compound & space group & theory & volume per atom [Å³ per atom] & experimental value \\
\hline
zircon-type LuVO$_{4}$ & I4$_{1}$/amd & DFT (PBE) & 13.2 & volume = 12.80 Å³/atom (298 K, diffraction) \\